DFT results

Task: estimate the DFT-PBEsol result for Hf2CSe (space group R-3m).
Answer: phonon-limited resistivity at 300 K 34.0 μΩ cm

Experimentally, unstrained Rb2SnCl6 (Fm-3m) has a volume of 28.94 Å³/atom (diffraction).
Task: estimate the MACE-MPA-0 (machine-learned potential) result for vacancy-ordered double perovskite rubidium hexachlorostannate (space group Fm-3m) (uniaxial strain ∥ [001]: -1%).
Answer: volume 31.4 Å³/atom

Q: What does DFT-PBEsol give for cesium lead chloride (space group Pm-3m) (lattice fixed to that of CsYbCl3) (remark: doubtful)?
A: The calculated smallest direct gap is 0.835 eV.

Q: What does r2SCAN+rVV10 give for Cd2SCl2 (space group P-3m1)?
A: The calculated band gap is 2.38 eV.

Task: estimate the DFT (r2SCAN) result for CaGa2S3Se (space group P1).
Answer: static permittivity 10.0

Q: What does GFN1-xTB (tight binding) give for Be4SeTe3 (space group P-4m2) (at a pressure of 6 GPa) (remark: without LO-TO splitting)?
A: The top optical phonon is 720 cm-1.

Q: What does DFT (r2SCAN) give for ZrAgGa (space group P-6m2)?
A: The density of states within about 0.2 eV of the Fermi level is 0.595 states/eV per atom, the mean Fermi velocity is 4.094 10⁵ m/s, the Drude plasma energy (mean over directions) is 4.030 eV, the Drude plasma energy (in the basal plane) is 3.255 eV, the Drude plasma energy (along c) is 5.248 eV and the resistivity times mean free path, ρλ (mean over directions) is 14.51 10⁻¹⁶ Ω m².

Task: estimate the r2SCAN+rVV10 result for Sb2S2Se (space group R-3m) ((0001) in-plane biaxial strain of -0.75%).
Answer: mean in-plane stress, positive in tension -0.838 GPa